Calculated properties

Within PBEsol, InO7ScSi2 [C2] (pressurized to 3 GPa) is found to have a directionally averaged hole effective mass (harmonic mean) of 2.172 mₑ.
Cd5Pb3Te8 [Cm] (on the lattice of Cd5Hg3Te8) was studied in PBE, where its directionally averaged hole effective mass (harmonic mean) equals 0.819 mₑ.
Ga4Se3S [P3m1] (+2% uniaxial strain along [1-100], other dimensions held) was studied in PBE+D3(BJ), where its directionally averaged hole effective mass (harmonic mean) equals 0.234 mₑ, its energy difference ΔE with respect to the unstrained lattice equals 2.438 meV atom⁻¹ and its uniaxial normal stress (compression negative) equals 1.833 GPa.
Within LDA, 2H-tungsten diselenide ((0001) biaxial strain, ε∥ = -3%, ε⊥ = 0) (remark: doubtful) is found to have a directionally averaged hole effective mass (harmonic mean) of 0.467 mₑ. When WSe2 (monolayer, P63/mmc) is measured, the hole mass is 0.45 m_e (monolayer, temperature dependence of Shubnikov-de Haas oscillation amplitude).
Pb2ZrTiO6 [Amm2] was studied in mBJ, where its directionally averaged hole effective mass (harmonic mean) equals 0.679 mₑ.
Within PBEsol+D3(BJ), BiSSbTe2 [R3m] (remark: doubtful: the gap is so narrow that the bands may be inverted) is found to have a directionally averaged hole effective mass (harmonic mean) of 0.071 mₑ.
O5TaV [Pnma] (-3.6% biaxial strain parallel to (001)) was studied in r²SCAN (remark: doubtful), where its directionally averaged hole effective mass (harmonic mean) equals 1.864 mₑ and its energy difference ΔE with respect to the unstrained lattice equals 24.01 meV atom⁻¹.
Mg4SnGeSi2O12 [P1] (-1% biaxial strain in the (100) plane) was studied in PBEsol (remark: doubtful), where its directionally averaged hole effective mass (harmonic mean) equals 4.073 mₑ.